Computed values

[r2SCAN meta-GGA] rhombohedral Sb: V/N = 31.7 Å³ per atom; vs measured: volume 30.14 Å³/atom (diffraction)
[MACE-MPA-0 (machine-learned potential)] V2ZnN (space group #194): V/N = 11.6 Å³ per atom
[EAM (force field)] AgNi7 (space group P4/mmm): V/N = 11.8 Å³ per atom
[r2SCAN+D3(BJ)] CsYLuF7 (space group #38): V/N = 17.1 Å³ per atom
[r2SCAN+rVV10] TaRhNi4 (space group #216), biaxially strained by -0.75% in the (001) plane: V/N = 11.7 Å³ per atom
[GGA-PBEsol] Lu2PtPd (space group #225): V/N = 19.4 Å³ per atom
[GGA-PBEsol] Cs2Sr2AsSb (space group #99): V/N = 42.9 Å³ per atom
[MS2] zinc-blende SiGe (space group F-43m), +2.4% biaxial strain in the (110) plane: V/N = 22.2 Å³ per atom
[DFT-LDA] Zr2Ag3Ge (space group #25): V/N = 17.5 Å³ per atom
[EAM (force field)] MoNi3 (space group #194): V/N = 11.9 Å³ per atom; vs measured: MoNi3 (Pmmn): volume 11.90 Å³/atom (diffraction)
[PET-OMat-S (machine-learned potential)] LiAlS2 (space group #122): V/N = 20.1 Å³ per atom
[SevenNet-0 (machine-learned potential)] SrGeP2O8 (space group C2/m): V/N = 12.7 Å³ per atom; vs measured: SrGeP2O8 (C2/c): volume 12.17 Å³/atom (293 K, diffraction)